Computed values

AM05 run on Co5Cr [P4/mmm] finished: electronic DOS in a window of about ±0.2 eV centered on the Fermi energy = 1.333 states/eV per atom, spin polarisation in the vicinity of the Fermi level = -44.62 %, largest on-site spin moment = 1.653 Bohr magnetons
DFT-LDA run on SiGe [P-6m2], +2.4% shear strain between [0001] and [11-20] (remark: without LO-TO splitting) finished: highest phonon wavenumber at q = 0 (without LO–TO splitting) = 464 cm^-1 [experiment: Si0.5Ge0.5 (diamond-type random alloy, Fd-3m): highest zone-centre phonon 490 cm⁻¹ (film, 300 K, Raman scattering)]
PET-OMAD-S (machine-learned potential) run on NbTa2VC4 [Pmmm] (remark: without LO-TO splitting) finished: highest phonon wavenumber at q = 0 (without LO–TO splitting) = 736 cm^-1
MACE-MPA-0 (machine-learned potential) run on ZrScBa2O6 [Fm-3m] finished: E_f = -3.2 eV per atom
DFT (PBEsol) run on Cs3H2F [P-3m1] finished: lowest optical-branch frequency at the BZ center (negative for an imaginary mode) = 35.16 cm^-1, mean clamped-ion dielectric constant = 2.952, mean long-wavelength refractive index = 1.718, ne − no = -0.003
AM05 run on HfZr2TiN2 [Amm2] finished: electronic DOS in a window of about ±0.2 eV centered on the Fermi energy = 0.504 states/eV per atom
hybrid DFT (HSE06) run on Li2AuHf [F-43m] finished: calculated bandgap energy = 0.0 eV
r²SCAN+D3(BJ) run on P2Se [P21/m] finished: V/N = 21 Å^3/atom